Computed values

crystal	symmetry	system	method	remark	calculated energy band gap [eV]	expt.
LiErNiSn	F-43m	-	PBEsol+DMFT	4f levels left out	0.40	-
Sc2ZrGa2	P4/mbm	(100) surface, 11.4 Å film	HSE06	-	0.00	-
Rb3SF	Pm-3m	-	HSE06	-	3.01	-
ZnNi3O7	R-3	-	vdW-DF-C09	-	0.78	-
Hf4C2AsSe	P-6m2	-	HSE06	-	0.00	-
KBr2	C2/m	(010) surface, 4.9 Å film	HSEsol	-	3.49	-
RuMoTa4C2N4	Cm	-	vdW-DF	-	0.00	-
wolframite-type magnesium molybdate	-	(110) surface, 7.2 Å film	r2SCAN	-	3.34	bulk MgMoO4 (C2/m): band gap = 4.97 eV (single crystal, optical absorption edge)
UV2O6	P-31m	-	OFR2	doubtful	0.00	-
PtSSe	P-3m1	-	HSE06+D3(BJ)	-	0.32	-
Bi2Sc4O	I4/mmm	-	HISS	-	0.00	-
Pt3YAs	I4mm	(100) surface, 6.0 Å film	r2SCAN	-	0.00	-
GaNbHf2	P4/mmm	(110) surface, 9.7 Å film	HSE06	-	0.00	-
GaAg2Ca	Pnma	(100) surface, 11.6 Å film	r2SCAN+rVV10	-	0.00	-
RbSrCl2Br	P4/mbm	(100) surface, 11.4 Å film	sX-LDA	-	5.08	-
magnesium metagermanate ilmenite	-	-	GW (G0W0 from r2SCAN)	-	6.74	MgGeO3 (Pbca): optical gap = 5.68 eV (polycrystal, 295 K, diffuse reflectance)
SnCu5	Cmmm	-	HSE06	-	0.00	SnCu5 (phase not stated): band gap = 0 eV (metallic, no gap)
TiIrCuAl	F-43m	(110) surface, 8.5 Å film	HISS+SOC	-	0.00	-
In4Ca9	I4/m	(101) surface, 4.9 Å film	r2SCAN	-	0.00	-
hexagonal lanthanum oxide	-	-	HSE06	-	5.28	band gap = 6.0 eV (approximate)
RuSb	Pnma	(010) surface, 5.7 Å film	HSE06	-	0.00	bulk RuSb (Pnma): band gap = 0 eV (a metal, no gap)
GaNaAs	C2/m	(001) surface, 21.3 Å film	HSE06	-	0.81	-
Rh2YB2C	I4/mmm	-	HSEsol	-	0.00	-
ordered WSnTe2.5S1.5	P1	-	HSE06	-	0.00	-